Compound  Symmetry  Theory  Result  expt.
triclinic Li2C2O2N8·4H2O  P-1, #2  r2SCAN+rVV10  compression modulus 29 GPa  -
NaAuP2  C2/c  r2SCAN meta-GGA  electric field gradient Vzz at Na 0.67 ×10²¹ V/m²; quadrupole asymmetry parameter for sodium 0.20; abs(CQ) for Na 1.69 MHz; highest-frequency Na NQR line 0.852 MHz; electric field gradient Vzz at P -8.53 ×10²¹ V/m²; quadrupole asymmetry parameter for phosphorus 0.69  -
hexagonal Pt3BiO8  P63mc, #186  r2SCAN meta-GGA  intraband plasma frequency 1.60 eV; √⟨v_F²⟩ 2.57 ×10⁵ m/s; ρ0 × λ 58.2 ×10⁻¹⁶ Ω m²; plasma frequency along the direction where it is lowest 0.55 eV; largest intraband plasma frequency 2.67 eV; electrical resistivity times electron mean free path (ρ·λ) for transport along the best axis 22.3 ×10⁻¹⁶ Ω m²  -
orthorhombic NpBa2S4  Pbam, #55  r2SCAN+rVV10  electron effective mass m* 8.10 m_0  -
monoclinic CuOHCl  P21/c, #14  r2SCAN+rVV10  C11 63.4 GPa; C12 32.9 GPa; C13 42.0 GPa; C22 98.4 GPa; C23 41.8 GPa; C33 81.2 GPa  -
Ni4PdAlP  P4/mmm  r2SCAN meta-GGA  volume per atom 12 A^3/atom  -
YPd5Ge  P4/mmm  r2SCAN meta-GGA  volume per atom 17 A^3/atom  -
cubic Mn4CaSb12  Im-3, #204  r2SCAN meta-GGA  abs(m_spin) on Mn (SOC) 3.62 μB  -
monoclinic PtRb2I4Cl2  C2/m, #12  r2SCAN+rVV10  abs(CQ) for I 1349 MHz; highest-frequency I NQR line 405 MHz; electric field gradient Vzz at Cl 26.7 ×10²¹ V/m²; quadrupole asymmetry parameter for chlorine 0.01; abs(CQ) for Cl 52.7 MHz; highest-frequency Cl NQR line 26.4 MHz  -
orthorhombic SnPdBaSb  Cmcm, #63  r2SCAN+rVV10  volume per atom 28 A^3/atom  -
triclinic V4O3F9  P1, #1  r2SCAN+U  volume per atom 13 A^3/atom  -
rhombohedral PtPuH6  R-3m, #166  r2SCAN meta-GGA  abs(m_spin) on Pu (SOC) 4.79 μB  -
monoclinic Be2RaH6  C2/c, #15  r2SCAN meta-GGA  shortest Be–H bond length 1.41 Å; shortest Ra–H bond length 2.67 Å  -
Rb3Ac2PuSe6  C2/m  r2SCAN+rVV10  m(Pu) 4.86 μB  -
ZnTe  P42/mnm  r2SCAN+rVV10  me* in the ab plane 0.19 m_0; electron effective mass me* along the c direction 0.14 m_0  ZnTe (F-43m): electron mass = 0.13 m_e; ZnTe (cubic (Td), F-43m): electron mass = 0.12 m_e (single crystal)
orthorhombic AlRuMo2  Immm, #71  r2SCAN meta-GGA  ε2^inter(0.5 eV) 23; ε2^inter(0.75 eV) 25; ε2^inter(1 eV) 22; ε2^inter(1.25 eV) 19; ε2^inter(1.5 eV) 23; ε2^inter(2 eV) 26  -